crystal  symmetry  system  functional  volume [Å³ per atom]  lab value
tetragonal Cd4SnSe5  I4/mmm  -  HISS  23.6  -
Y2Co3Al  R-3m  -  r2SCAN  15.7  -
MgCd4Te5  I-4m2  -2% biaxial strain in the (001) plane  HSE06  34.5  -
tetragonal BaCuZnGa2  I-4m2  -  r2SCAN  21.3  -
orthorhombic Bi2GeO5  Cmc21  -  MACE-MPA-0 (machine-learned potential)  15.2  volume = 14.46 Å³/atom (diffraction)
CuAlTe2  I-42d  -2.4% biaxial strain in the (001) plane  optB86b-vdW+U  27.1  -
tetragonal Nb2Zn  I4/mmm  -  WC  16.4  -
orthorhombic Ga2AlAsP4  Amm2  -  MS1  21.3  -
rhombohedral InAl4P2As3  R3m  -  r2SCAN  22.9  -
rock-salt PbSe  Fm-3m  -  GFN1-xTB (tight binding)  26.0  volume = 28.45 Å³/atom (120 K, diffraction)
orthorhombic Mo3Rh5  Amm2  -  r2SCAN  14.2  -
tetragonal Si5C  I-4m2  under an applied pressure of 2.5 GPa  PET-OMAD-S (machine-learned potential)  16.0  -